We ran HSE06+D3 on infinite-layer LaNiO2 (remark: in its own antiferromagnetic order) and found that its total magnetic moment per atom is 0.00 Bohr magnetons per atom.
We ran HSEsol on cubic GdPdBi (space group F-43m) and found that its elastic constant C33 is 151 GPa, its elastic constant C44 is 46.7 GPa and its elastic constant C66 is 46.7 GPa.
We ran r2SCAN+D4 on orthorhombic ruthenium sesquisilicide and found that its atomic volume is 13.6 A^3/atom. Experimentally, it has a volume of 13.45 Å³/atom (diffraction).
When chiolite Na5Al3F14 is calculated with vdW-DF2, the atomic volume is 12.1 A^3/atom. In the lab, it shows a volume of 11.63 Å³/atom (diffraction).
We ran revPBE on orthorhombic K2AgVS4 (space group Fddd) and found that its formation energy per atom is -0.94 eV per atom.
We ran optB86b-vdW on hexagonal GdAgGe (space group P-62m) and found that its total magnetic moment per atom is 2.34 Bohr magnetons per atom.
When rock-salt vanadium nitride is calculated with vdW-DF2, the bulk modulus B is 237 GPa. Experiment gives VN (Fm-3m) a bulk modulus of 267.7 GPa (film, from elastic constants measured by line-focus acoustic microscopy).
We ran RPBE on triclinic K2Mn(SO4)2·2H2O (space group P-1) (remark: it relaxed far from the starting structure; in its own antiferromagnetic order) and found that its total magnetic moment per atom is 0.00 Bohr magnetons per atom.
We ran RPBE on DyFeO3 orthoferrite and found that its a-axis lattice constant is 5.694 Å, its b is 7.743 Å and its c-axis length is 5.337 Å. In experiments on it, a = 5.304, b = 5.598, c = 7.624 Å (orthorhombic perovskite, powder, 300 K, Pbnm setting, x-ray diffraction, on the paper's own axes).
When orthorhombic dicalcium germanide is calculated with BLYP, the a-axis lattice constant is 7.817 Å, the b is 4.880 Å and the c-axis length is 9.142 Å. In the lab, it shows a = 7.734, b = 4.834, c = 9.069 Å (diffraction, on the paper's own axes).
When tetragonal Cr5Si3 (space group I4/mcm) is calculated with PBE0, the atomic volume is 13.5 A^3/atom. In the lab, it shows a volume of 12.18 Å³/atom (diffraction).
When matlockite-type strontium fluorochloride (space group P4/nmm) is calculated with MS2, the a-axis lattice constant is 4.118 Å and the c-axis length is 6.974 Å. Experiment gives it a = 4.129 Å (PbFCl type).
We ran r2SCAN0 on orthorhombic Cs2Sb (space group Pnma) and found that its theoretical smallest valence-to-conduction band separation at the same k-point is 1.59 eV.
When B2 ZrCo (space group Pm-3m) is calculated with revPBE, the atomic volume is 16.6 A^3/atom. As measured, it has a volume of 16.09 Å³/atom (diffraction).
We ran PBEsol-1/2 on Cu2ZnSnS4 (space group I-4) (on the r2SCAN structure) and found that its theoretical smallest valence-to-conduction band separation at the same k-point is 1.05 eV.
When cubic tantalum carbide is calculated with RPBE, the bulk modulus B is 314 GPa. In the lab, it shows a bulk modulus of 330 GPa.
When D024 ZrPd3 (space group P6_3/mmc) is calculated with DFT-PBEsol, the atomic volume is 15.6 A^3/atom. In experiments on it, the volume is 15.74 Å³/atom (diffraction).
When Ba3Ta2Se9 (space group P21/c) is calculated with optB86b-vdW, the theoretical smallest valence-to-conduction band separation at the same k-point is 1.15 eV. Measurements on it find a band gap of 1.6 eV (monoclinic Ba3TM2Se9 type, powder, 298 K, UV-vis diffuse reflectance).
We ran DFT-PBEsol on B1 barium selenide and found that its transverse optical phonon frequency at the Γ point is 107 cm-1. In the lab, it shows a zone-centre TO phonon of 100 cm⁻¹.
We ran RPBE on AlB2-type manganese diboride and found that its formation energy per atom is -0.31 eV per atom. As measured, it has a formation enthalpy of -94.14 kJ/mol (298 K).
When CoS2 (space group Pa-3) is calculated with vdW-DF3-opt2, the spin magnetic moment μS on the cobalt atom is 0.84 μB. Experiment gives it an ordered moment of 0.85 μB (for Co, neutron diffraction).
When antifluorite magnesium germanide is calculated with B3LYP, the formation energy per atom is -0.41 eV per atom. As measured, it has a formation enthalpy of -103 kJ/mol (least negative of the published measurements).
We ran DFT-PBEsol on CsCl-type RhGa and found that its formation energy per atom is -0.71 eV per atom. In experiments on it, the formation enthalpy is -146.4 kJ/mol, or -0.7587 eV/atom (powder, high-temperature direct synthesis calorimetry).
We ran optB86b-vdW on orthorhombic ScSI (space group Pmmn) and found that its a-axis lattice constant is 3.885 Å, its b is 5.070 Å and its c-axis length is 8.865 Å.